First-principles data

When Ge(In) in InIr2Nb2 [P4/mbm, No. 127] (1 out of 6) is calculated with MACE-MPA-0 (machine-learned potential), the substitutional energy is 0.17 eV.
When Pt(Au) in AuO4P [C2/c, No. 15] (1 out of 6) is calculated with GGA-PBEsol, the net spin magnetization integrated over the cell is 1 Bohr magnetons and the largest single-site spin moment (m_max) is 0.440 Bohr magnetons.
When Ba3NaO6Ru [R-3c, No. 167] is calculated with r²SCAN (remark: not the ground state), the lattice parameter a is 10.14 Å and the c is 11.87 Å. Measurements on it find a = 10.107, c = 11.872 Å (diffraction).
We ran r²SCAN on B(i)^× in Hf2InN6Sc3 [Pm, No. 6] (simulation box of 24 atoms) and found that its density of states within about 0.4 eV of the Fermi energy is 0.198 states/eV per atom.
When a tetragonal CaO4W(101) slab (film thickness 4.7 Å) is calculated with GGA-PBEsol, the electron affinity (EA) is 2.38 eV.
We ran HSE06 on AuHf2NZr [P4/mmm, No. 123] and found that its K_0 is 181 GPa.
When Zn(Al) (site 2 of 2) in Al2As2In3Sb3 [Cm, No. 8] (1 out of 6) is calculated with GGA-PBEsol, the substitutional energy is 0.30 eV.
When CuMn2Ti6V6 [Fmmm, No. 69] is calculated with GGA-PBEsol, the K_0 is 163 GPa.
When a 2D sheet of Cl6Li2Te [P-31m, No. 162] (3-layer stack) is calculated with PBEsol+D3(BJ), the electron effective mass is 1.16 m₀.
We ran r²SCAN+rVV10 on a Ca2CdSb2(010) slab [Pnma, No. 62] (film thickness 9.2 Å) (remark: doubtful: it includes the strain energy of another functional's geometry) and found that its specific surface energy is 0.93 J/m2.
When BiCuTe3 [Cmc2_1, No. 36] is calculated with LDA (remark: doubtful: it includes the strain energy of another functional's geometry), the formation enthalpy is -0.02 eV atom⁻¹.
When BaH4S2Sr3 [Cm, No. 8] is calculated with PET-MAD-S 1.6 (machine-learned potential), the polycrystalline shear wave velocity is 3.047 km s⁻¹ and the Debye temperature (elastic) is 356.6 K.
When a STeW(001) slab [F-43m, No. 216] (film thickness 5.1 Å) is calculated with HSE12s, the ionisation energy is 5.06 eV.
We ran HSE06 on Ta8Ag3Au [P1] and found that its calculated E_g is 0.00 eV.
We ran HSE06 on a Se3Sn(100) slab [P2_1/m, No. 11] (film thickness 16.8 Å) (remark: doubtful: the gap is so narrow that the bands may be crossed or inverted) and found that its calculated minimum direct band gap is 0.302 eV.
We ran EAM (force field) on a MoTa3W2(100) slab [P2/m, No. 10] (film thickness 5.6 Å) and found that its specific surface energy is 2.85 J/m2.
We ran HSE06 on cubic BaO3Sn [Pm-3m, No. 221] and found that its calculated largest E_g near the Fermi energy is 2.512 eV and its calculated energy gap between occupied and unoccupied states is 2.512 eV. When it is measured, the band gap is 3.1 eV (perovskite).
We ran HSE06 on Ca3La4 [I4/mmm, No. 139] (remark: doubtful: it includes the strain energy of another functional's geometry) and found that its formation enthalpy is 0.02 eV atom⁻¹.
We ran r²SCAN+D3(BJ)-ATM on a Bi2CaO4(110) slab [C2/m, No. 12] (film thickness 13.3 Å) and found that its calculated minimum direct band gap is 2.464 eV.
We ran EAM (force field) on Co4Fe [P-3m1, No. 164] (remark: without LO-TO splitting) and found that its highest optical phonon frequency at Γ is 315 cm-1.
When Al(Ge) (site 1 of 5) in Ge5Mo3Si3V [Pm, No. 6] (1 out of 10) is calculated with MACE-MPA-0 (machine-learned potential), the substitutional energy is -0.08 eV.
When CaCu2Mg2 [I4/mmm, No. 139] is calculated with GGA-PBEsol, the formation enthalpy is -0.06 eV atom⁻¹.
When Pd2AuZn3 [P4/mmm] is calculated with LDA, the density of states within about 0.4 eV of the Fermi energy is 0.304 states/eV per atom.
We ran PET-OMat-S (machine-learned potential) on Li(Pd) (4-fold site) in Al4CuLa2Pd3 [P-4m2, No. 115] (1 out of 12) and found that its substitutional energy is 1.63 eV.